| Crystal | Symmetry | Theory | Volume [Å³ per atom] | experiment |
|---|---|---|---|---|
| Ni$_9$In$_5$ | P$\bar{6}$m2, No. 187 | r²SCAN | 14.4 | - |
| NiP2 | R-3 | r²SCAN | 16.1 | NiP2 (C2/c): volume = 14.50 Å³/atom (diffraction) |
| TlAuTe | P4/nmm, No. 129 | r²SCAN | 29.5 | - |
| rock-salt PbSe | Fm-3m | GGA-PBE | 30.0 | volume = 28.71 Å³/atom (diffraction) |
| Ra$_5$O(O$_2$)F$_6$ | Cm, No. 8 | r²SCAN+rVV10 | 20.7 | - |
| MnNb$_2$S$_4$ | C2, No. 5 | r²SCAN+rVV10 | 19.0 | - |
| Nb$_7$Si$_2$O$_{11}$ | P$\bar{3}$m1, No. 164 | r²SCAN | 11.3 | - |
| NaH$_2$F$_3$ | Cmcm, No. 63 | GGA-PBE | 12.2 | - |
| Ba$_2$ZrTeO$_6$ | R$\bar{3}$, No. 148 | r²SCAN | 15.4 | - |
| CdFe2OCl6 | R-3 | r²SCAN+U | 28.6 | - |
| RbBiTi2O6 | Imm2 | r²SCAN+rVV10 | 12.8 | - |
| β-CuI | P$\bar{3}$m1, No. 164 | vdW-DF-cx | 25.8 | CuI (F-43m): volume = 27.74 Å³/atom (diffraction) |
| NaTlCa2S4 | Cmmm | r²SCAN+rVV10 | 22.4 | - |
| NaLiTiO$_3$ | C2/m, No. 12 | r²SCAN | 9.9 | - |
| Hg$_3$C$_2$H$_2$ | I2$_1$3, No. 199 | r²SCAN+rVV10 | 43.8 | - |
| HfOsGe | Ima2 | r²SCAN | 16.2 | - |
| MgCdMnTe$_3$ | P3m1, No. 156 | r²SCAN | 33.5 | - |
| Tl2SiS3 | C2/m | r²SCANh | 27.2 | - |
| TiGeSi | Cmcm, No. 63 | GGA-PBE | 15.4 | - |
| Ca$_2$BrCl$_3$ | C2, No. 5 | r²SCAN+rVV10 | 27.2 | - |
| GaSiI$_3$ | P2$_1$/m, No. 11 | r²SCAN+rVV10 | 35.7 | - |
| CsRbI2 | R-3m | GGA-PBE | 56.4 | - |
| Lu$_2$SbO$_3$Br$_3$ | P$\bar{3}$m1, No. 164 | r²SCAN+D4 | 20.5 | - |
| LuInN$_2$ | Pmc2$_1$, No. 26 | HSEsol | 15.7 | - |
| Cu$_2$B$_2$SeS$_3$ | C2, No. 5 | r²SCAN+rVV10 | 14.6 | - |
| Ta$_2$OsB$_2$ | P4/mbm, No. 127 | r²SCAN | 11.9 | - |
| Cu3Au-type TaIr$_3$ | - | GGA-PBE | 15.1 | volume = 14.70 Å³/atom (diffraction) |
| Mn$_2$SiB$_2$ | P6$_3$/mmc, No. 194 | r²SCAN | 9.6 | - |
| LaPtAu | P$\bar{6}$2m, No. 189 | r²SCAN+rVV10 | 22.3 | - |
| CsRbSn2 | C2/c | r²SCAN | 46.9 | - |
| FeO(SeO4) | P4/n | r²SCAN+U | 11.3 | - |
| Li2CaSiS4 | I-42m | r²SCAN+rVV10 | 19.1 | - |